Computed values

Within r²SCAN+U, ilmenite-type CoTiO₃ is found to have a dE_g/dP of -10.5 meV/GPa, a calculated bandgap volume deformation potential α_V of 2.01 eV, a calculated a_V (lowest direct gap) of 1.95 eV, a log-log slope of magnetic moment versus volume of 0.04 and a B of 191 GPa.

Within r²SCAN+rVV10, C12H10CoKN10 (C2/c) is found to have a dE_g/dP of -85.7 meV/GPa, a calculated bandgap volume deformation potential α_V of 1.54 eV, a calculated a_V (lowest direct gap) of 1.39 eV and a B of 18.0 GPa.

Within r²SCAN+rVV10, SeO₂ (Cc, No. 9) is found to have a dE_g/dP of -107 meV/GPa, a calculated bandgap volume deformation potential α_V of 1.90 eV, a calculated a_V (lowest direct gap) of 0.92 eV and a B of 17.8 GPa.

Ca₅Ge₂P₆ (Pbam, No. 55) was studied in r²SCAN, where its dE_g/dP equals 12.9 meV/GPa, its calculated bandgap volume deformation potential α_V equals -0.72 eV, its calculated a_V (lowest direct gap) equals -0.79 eV and its B equals 55.7 GPa.

AlSiP₃ (Pnma, No. 62) was studied in r²SCAN, where its dE_g/dP equals -17.6 meV/GPa, its calculated bandgap volume deformation potential α_V equals 1.60 eV, its calculated a_V (lowest direct gap) equals 1.92 eV and its B equals 90.9 GPa.

RbGdTe₄ (P4/nbm, No. 125) was studied in r²SCAN+rVV10, where its dE_g/dP equals -21.7 meV/GPa, its calculated bandgap volume deformation potential α_V equals 0.62 eV, its calculated a_V (lowest direct gap) equals 1.28 eV, its log-log slope of magnetic moment versus volume equals 0.01 and its B equals 28.5 GPa.

Experimentally, Cu2ZnSnS4 (ordered kesterite, I-4) has a bulk modulus of 74 GPa (300 K, high-pressure powder XRD). Cu₂ZnSnS₄ (Pmn2₁, No. 31) was studied in r²SCAN, where its dE_g/dP equals 37.9 meV/GPa, its calculated bandgap volume deformation potential α_V equals -2.89 eV, its calculated a_V (lowest direct gap) equals -2.89 eV and its B equals 76.2 GPa.

Within r²SCAN, CuZn₃InS₅ (P1, No. 1) is found to have a dE_g/dP of 57.8 meV/GPa, a calculated bandgap volume deformation potential α_V of -4.38 eV, a calculated a_V (lowest direct gap) of -4.38 eV and a B of 75.8 GPa.

Sr₃Cu₂RhO₉ (P3̄m1, No. 164) was studied in r²SCAN, where its dE_g/dP equals 18.2 meV/GPa, its calculated bandgap volume deformation potential α_V equals -2.79 eV, its log-log slope of magnetic moment versus volume equals 0.16 and its B equals 153 GPa.

Y₂VO₄(PO₄) (I4̄m2, No. 119) was studied in r²SCAN, where its dE_g/dP equals 13.4 meV/GPa, its calculated bandgap volume deformation potential α_V equals -1.86 eV, its calculated a_V (lowest direct gap) equals -1.86 eV and its B equals 138 GPa.

As measured, Ba2ZnTeO6 (12-layer polytype, R-3m) has a bulk modulus of 108 GPa (powder, synchrotron X-ray diffraction in a diamond anvil cell with neon). Within r²SCAN, Ba₂ZnTeO₆ (Fm3̄m, No. 225) is found to have a dE_g/dP of 61.2 meV/GPa, a calculated bandgap volume deformation potential α_V of -8.11 eV, a calculated a_V (lowest direct gap) of -8.11 eV and a B of 133 GPa.

Within r²SCAN+rVV10, SrY2S4 (Cmcm) is found to have a dE_g/dP of -45.3 meV/GPa, a calculated bandgap volume deformation potential α_V of 3.14 eV and a B of 69.2 GPa.

Within r²SCAN+rVV10, C₆H₁₂Cl₄N₂O₂Sn (P1̄, No. 2) is found to have a dE_g/dP of -38.8 meV/GPa, a calculated bandgap volume deformation potential α_V of 0.42 eV, a calculated a_V (lowest direct gap) of 0.19 eV and a B of 10.8 GPa.

Measurements on ZnSe0.5Te0.5 (alloy, F-43m) find a pressure slope of the gap of 76 meV/GPa. Zn2TeSe (I-42d) was studied in r²SCAN+rVV10, where its dE_g/dP equals 78.6 meV/GPa, its calculated bandgap volume deformation potential α_V equals -4.67 eV, its calculated a_V (lowest direct gap) equals -4.67 eV and its B equals 59.5 GPa.

CdBeSe₂ (Cm, No. 8) was studied in r²SCAN, where its dE_g/dP equals 42.8 meV/GPa, its calculated bandgap volume deformation potential α_V equals -2.66 eV, its calculated a_V (lowest direct gap) equals -2.66 eV and its B equals 62.2 GPa.

Within r²SCAN, PdTiO₄ (I4₁md, No. 109) is found to have a dE_g/dP of 10.5 meV/GPa, a calculated bandgap volume deformation potential α_V of -2.39 eV, a calculated a_V (lowest direct gap) of -2.35 eV and a B of 227 GPa.

Within r²SCAN+U, Ba₂Co(SeO₃)₂Cl₂ (Pnnm, No. 58) is found to have a dE_g/dP of -12.3 meV/GPa, a calculated bandgap volume deformation potential α_V of 0.65 eV, a calculated a_V (lowest direct gap) of 0.39 eV, a log-log slope of magnetic moment versus volume of -0.01 and a B of 53.3 GPa.

jokokuite (MnSO₄·5H₂O) was studied in r²SCAN+U+rVV10, where its dE_g/dP equals -11.1 meV/GPa, its calculated bandgap volume deformation potential α_V equals 0.40 eV, its calculated a_V (lowest direct gap) equals 0.41 eV, its log-log slope of magnetic moment versus volume equals 0.00 and its B equals 36.6 GPa.

Within r²SCAN+rVV10, Zn₂P₂Se₆ (C2/m, No. 12) is found to have a dE_g/dP of 45.8 meV/GPa, a calculated bandgap volume deformation potential α_V of -1.19 eV, a calculated a_V (lowest direct gap) of 0.78 eV and a B of 25.9 GPa.

Within r²SCAN, Ruddlesden–Popper Sr₃Ti₂O₇ (I4/mmm, No. 139) is found to have a dE_g/dP of 12.8 meV/GPa, a calculated bandgap volume deformation potential α_V of -1.98 eV, a calculated a_V (lowest direct gap) of -1.05 eV and a B of 154 GPa.

Within r²SCAN+U, MnPO₄ (P1̄, No. 2) is found to have a dE_g/dP of 12.6 meV/GPa, a calculated bandgap volume deformation potential α_V of -0.57 eV, a calculated a_V (lowest direct gap) of -1.53 eV, a log-log slope of magnetic moment versus volume of 0.06 and a B of 45.7 GPa.

Within r²SCAN, Pd₂GeO₆ (Pnnm, No. 58) is found to have a dE_g/dP of 21.3 meV/GPa, a calculated bandgap volume deformation potential α_V of -3.54 eV, a calculated a_V (lowest direct gap) of -4.02 eV and a B of 167 GPa.

scheelite ErCrO₄ was studied in r²SCAN+U (remark: 4f levels left out; 4f moments left out), where its dE_g/dP equals -2.3 meV/GPa, its calculated bandgap volume deformation potential α_V equals 0.38 eV, its calculated a_V (lowest direct gap) equals 0.33 eV, its log-log slope of magnetic moment versus volume equals 0.32 and its B equals 165 GPa.

Within r²SCAN, Li5ReN4 (Pmmn) is found to have a dE_g/dP of 19.6 meV/GPa, a calculated bandgap volume deformation potential α_V of -1.49 eV, a calculated a_V (lowest direct gap) of -1.49 eV and a B of 76.2 GPa.

Within r²SCAN, AgGa(SeO₄)₂ (C2/m, No. 12) is found to have a dE_g/dP of 38.8 meV/GPa, a calculated bandgap volume deformation potential α_V of -1.41 eV and a B of 36.3 GPa.

Zr₂O(AsO₄)₂ (Cmce, No. 64) was studied in r²SCAN, where its dE_g/dP equals 32.5 meV/GPa, its calculated bandgap volume deformation potential α_V equals -4.45 eV, its calculated a_V (lowest direct gap) equals -4.44 eV and its B equals 137 GPa.

C₁₀H₈B₂N₄F₄ (C2/m, No. 12) was studied in r²SCAN+rVV10, where its dE_g/dP equals -125 meV/GPa, its calculated bandgap volume deformation potential α_V equals 1.78 eV, its calculated a_V (lowest direct gap) equals 1.78 eV and its B equals 14.2 GPa.

C₁₃H₃₂Br₂N₂O₂ (P1, No. 1) was studied in r²SCAN+rVV10, where its dE_g/dP equals 286 meV/GPa, its calculated bandgap volume deformation potential α_V equals -3.23 eV, its calculated a_V (lowest direct gap) equals -3.15 eV and its B equals 11.3 GPa.

Within r²SCAN+rVV10, C20H20Cl4I2N4 (P-1) is found to have a dE_g/dP of -67.2 meV/GPa, a calculated bandgap volume deformation potential α_V of 0.80 eV, a calculated a_V (lowest direct gap) of 0.34 eV and a B of 12.0 GPa.

C₁₆H₁₄Cu₂I₂S₂ (P1̄, No. 2) was studied in r²SCAN+rVV10, where its dE_g/dP equals 24.5 meV/GPa, its calculated bandgap volume deformation potential α_V equals -0.32 eV, its calculated a_V (lowest direct gap) equals -0.36 eV and its B equals 13.2 GPa.

AuRhF₆ (C2/m, No. 12) was studied in r²SCAN+rVV10, where its dE_g/dP equals 7.4 meV/GPa, its calculated bandgap volume deformation potential α_V equals -0.33 eV, its calculated a_V (lowest direct gap) equals -0.68 eV and its B equals 45.1 GPa.

RbMgScTe3 (P21/m) was studied in r²SCAN+rVV10, where its dE_g/dP equals -60.5 meV/GPa, its calculated bandgap volume deformation potential α_V equals 1.21 eV, its calculated a_V (lowest direct gap) equals 1.21 eV and its B equals 19.9 GPa.